Calculated properties

Formula; Space group; Theory; Result; observed
AlInSe₃; P6₁; r2SCAN+rVV10; "elastic shear modulus 18.0 GPa; Young's modulus E 45.7 GPa; Poisson's ratio σ 0.27; calculated density 4.74 g/cc; bulk modulus 33.1 GPa; universal anisotropic index 0.06"; -
Li₂AgC₂O₆; P1̄; r2SCAN; "n(Ag 4d) per atom summed over filled states 9.4; Ag 4d-band center vs. VBM (occupied states) -2.93 eV; n(C 2p) per atom summed over filled states 1.4; C 2p-band center vs. VBM (occupied states) -6.62 eV; n(O 2p) per atom summed over filled states 4.8; O 2p-band center vs. VBM (occupied states) -3.81 eV"; -
Mn₂₂SiC₆; Fm3̄m; r2SCAN; "distance between the nearest manganese and carbon atoms 2.04 Å; nearest-neighbour spacing d(Mn–Mn) 2.45 Å; distance between the nearest manganese and silicon atoms 2.55 Å"; -
BaYF5; C2/c; r2SCAN; "electron effective mass me* along the b direction 0.60 m_e; electron effective mass me* along the c direction 0.62 m_e; effective electron mass along a* 0.71 m_e"; -
cubic Cr₃B₇O₁₃Br boracite; -; r2SCAN+U; "Vzz(Cr) -3.94 ×10²¹ V/m²; asymmetry parameter η of the Cr EFG tensor 0.00; Cr quadrupolar coupling constant CQ (absolute value) 14.3 MHz; highest ν_NQR(Cr) 7.14 MHz; Vzz(Br) -0.034 ×10²¹ V/m²; asymmetry parameter η of the Br EFG tensor 0.00"; -
ZnThAsN; R3̄m; r2SCAN; "n(Th 6d) per atom summed over filled states 1.8; Th 6d-band center vs. VBM (occupied states) -3.25 eV; n(Th 5f) per atom summed over filled states 0.6; Th 5f-band center vs. VBM (occupied states) -2.10 eV; n(Zn 3d) per atom summed over filled states 10; Zn 3d-band center vs. VBM (occupied states) -7.30 eV"; -
PmNaK₂Br₆; P2₁/c; r2SCAN+rVV10; mean atomic volume 32.8 A^3/atom; -
C26H12N4S2; P-1; HSE06; theoretical electronic band gap 1.01 eV; -
NbLi₂O₃; Immm; r2SCAN; "reflection dip wavelength λ_dip 440 nm; dip reflectivity R_dip 8 %"; -
SrHf2F10; C2/c; r2SCAN; "distance to the convex hull 24 meV per atom; energy of cohesion 5.91 eV atom⁻¹; calculated density 5.55 g/cc; spin-orbit-corrected formation energy per atom -4.116 eV atom⁻¹"; -
Mg5In6Bi; Immm; r2SCAN; DOS at EF 0.41 per eV per atom; -
α-Bi₂O₃; -; r2SCAN; "elastic constant C11 108 GPa; elastic constant C12 47.0 GPa; elastic constant C13 47.4 GPa; elastic constant C22 60.9 GPa; elastic constant C23 21.7 GPa; elastic constant C33 134 GPa"; -
Y₂SrSi₃O₁₀; P1̄; GW (G₀W₀@r2SCAN); "theoretical smallest valence-to-conduction band separation at the same k-point 8.12 eV; quasiparticle renormalization factor Z at the VBM 0.80; Z(CBM) 0.86; theoretical fundamental gap including spin–orbit effects 8.02 eV; theoretical minimum direct band gap with spin-orbit coupling 8.12 eV"; -
Zn₄Cu₂Sc₃; C2/m; r2SCAN; "ħω_p 4.18 eV; root-mean-square Fermi velocity 4.71 ×10⁵ m/s; electrical resistivity times electron MFP 14.1 ×10⁻¹⁶ Ω m²; minimum unscreened plasma frequency 3.27 eV; largest principal value of ωp 4.98 eV; ρλ along the most favorable axis 10.3 ×10⁻¹⁶ Ω m²"; -
CoYbEu₂C₄; C2/m; r2SCAN; N(EF) with SOC 1.02 per eV per atom; -
Na3ScCr2S6; C2/m; r2SCAN; "distance to the convex hull 16 meV per atom; energy of cohesion 4.17 eV atom⁻¹; calculated density 3.06 g/cc"; -
C10H13N3O6; P1; HSE06; theoretical electronic band gap 3.93 eV; -
In₂Ca₃Si₃O₁₂; Ia3̄d; r2SCAN; "distance to the convex hull 0.0 meV per atom; energy of cohesion 5.90 eV atom⁻¹; calculated density 4.44 g/cc"; -
C₇H₆S₄; P2₁/c; r2SCAN+rVV10; "average volume of carbon atoms by Bader partitioning 10.0 Å3; average volume of hydrogen atoms by Bader partitioning 6.4 Å3; average volume of sulfur atoms by Bader partitioning 25.5 Å3"; -
WBaO₄; P2₁/c; r2SCAN; bulk modulus 66 GPa; WBaO4 (scheelite, I41/a): bulk modulus 57 GPa (powder x-ray diffraction under pressure)
BaCu3; R-3m; r2SCAN; ΔEf -0.03 eV atom⁻¹; -
Pu₃RbO₉; P1̄; r2SCAN+U; "average volume of rubidium atoms by Bader partitioning 32.4 Å3; average volume of plutonium atoms by Bader partitioning 14.8 Å3; average volume of oxygen atoms by Bader partitioning 17.2 Å3"; -
MnAgO₂; C2/m; r2SCAN+U; "distance between the nearest manganese and oxygen atoms 1.93 Å; distance between the nearest silver and oxygen atoms 2.09 Å"; -
LaGaPoO6; P-31c; r2SCAN; splitting of the top two valence bands 0.00 eV; -
ZnBaSe₂; Pmc2₁; r2SCAN+rVV10; "distance between the nearest zinc and selenium atoms 2.30 Å; distance between the nearest barium and selenium atoms 3.21 Å"; -
Zn₂AgCaF₈; I4̄m2; r2SCAN; "average volume of silver atoms by Bader partitioning 14.4 Å3; average volume of calcium atoms by Bader partitioning 11.1 Å3; average volume of zinc atoms by Bader partitioning 11.7 Å3; average volume of fluorine atoms by Bader partitioning 15.3 Å3"; -
ZrTiO4; Cmmm; r2SCAN shifted to the HSE06 gap; "refractive index na at 589 nm 2.31; b-axis refractive index at 589 nm 2.24; refractive index along the c axis at 589 nm 2.43"; ZrTiO4 (Pbcn): refractive index 2.2 (film, at 500 nm)
SrCuNb2O6F; I-4m2; r2SCAN shifted to the HSE06 gap; "refractive index extrapolated to infinite wavelength 2.13; high-frequency dielectric constant 4.55; refractive index at a wavelength of 589 nm 2.23; long-wavelength Δn 0.110; birefringence at a wavelength of 589 nm 0.175; photon energy at which the direct absorption coefficient reaches 1 μm⁻¹ 3.10 eV"; -
YBi2S4Cl; C2/m; HSE06; theoretical electronic band gap 2.45 eV; -
VCl₅; P1̄; r2SCAN+rVV10 shifted to the HSE06 gap; "theoretical blueshift of the absorption onset from the bandgap 0.12 eV; photon energy at which the direct absorption coefficient reaches 10 μm⁻¹ 2.25 eV; linear absorption coefficient (direct transitions, 589 nm) 0.00 per μm; ideal solar cell efficiency for a 0.5 μm thick absorber with direct absorption only 18.8 %"; -
GaIn₂Na₃O₆; C2/m; r2SCAN; me* 0.31 m_e; -
IrPd₂Se₆; C2/m; r2SCAN+rVV10; DOS at EF 0.24 per eV per atom; -